Calculated properties

[revPBE+D3(BJ)] Sb2AsPO10 in C2, #5, uniaxial strain ∥ [001]: -2.25%: calculated bandgap energy = 2.21 eV
[CHGNet 0.3.0 (machine-learned potential)] Pt in Fm-3m: V/N = 15.7 Å³/atom; vs measured: volume 15.08 Å³/atom (diffraction)
[DFT (PBE)] MgZn5O6 (magnesium zinc oxide) in R3, #146, biaxial ε∥ = +1%, (0001) plane: V/N = 12.5 Å³/atom
[DFT (PBEsol)] Ti4Al3Ru intermetallic in Im-3m, #229: net magnetization = 0.17 Bohr magnetons per atom
[PBE+D3(BJ)] InGa3Te4 in P3m1, +1.6% biaxial strain in the (0001) plane: V/N = 31.6 Å³/atom
[DFT (PBE)] Ga5AlP6 (gallium aluminum phosphide) in Cm, #8, biaxial ε∥ = +2%, (001) plane: electron effective mass m* = 0.17 m_0
[MACE-MPA-0 (machine-learned potential)] rutile-type calcium chloride: V/N = 29.3 Å³/atom; vs measured: CaCl2 (Pnnm): volume 28.09 Å³/atom (diffraction)
[MACE-MPA-0 (machine-learned potential)] alpha-Zr in P63/mmc: V/N = 23.5 Å³/atom; vs measured: volume 23.28 Å³/atom (diffraction)
[PET-MAD-S 1.6 (machine-learned potential)] PbCdSe2 (lead cadmium selenide) in Pmn21, #31: ΔHf = -0.66 eV/atom
[WC] VNiSi (vanadium nickel silicide) in F-43m, #216, cell parameters taken from TaNiSi: density of electronic states g(E) within roughly 0.2 eV on either side of the Fermi level = 1.409 states/eV per atom, avg. Fermi velocity vF = 1.163 10⁵ m/s, spin polarisation near the Fermi level = 88.34 %, maximum site-projected spin moment = 0.850 Bohr magnetons
[DFT (PBEsol)] ScLuSi2O7 in C2, #5, under an applied pressure of 8 GPa: calculated min. direct gap = 4.942 eV
[rev-vdW-DF2] GaTe, sheet: conduction band minimum below the vacuum level = 3.98 eV
[LAK] B1 tantalum carbide: bulk modulus B = 333 GPa; vs measured: bulk modulus 283 GPa (rock salt, single crystal, from measured single-crystal elastic constants)
[DFT (PBEsol)] Cs2AgSbBr6 double perovskite in Fm-3m: electron effective mass m* = 0.26 m_0
[DFT (PBE)] L12 Pd3Ti (remark: doubtful): density of electronic states g(E) within roughly 0.2 eV on either side of the Fermi level = 0.333 states/eV per atom
[SevenNet-l3i5 (machine-learned potential)] InAl2N3 (indium aluminum nitride) in Cc, #9, biaxial ε∥ = -0.75%, (001) plane: strain energy per atom = 1.504 meV per atom, mean biaxial stress (tension positive) = -2.664 GPa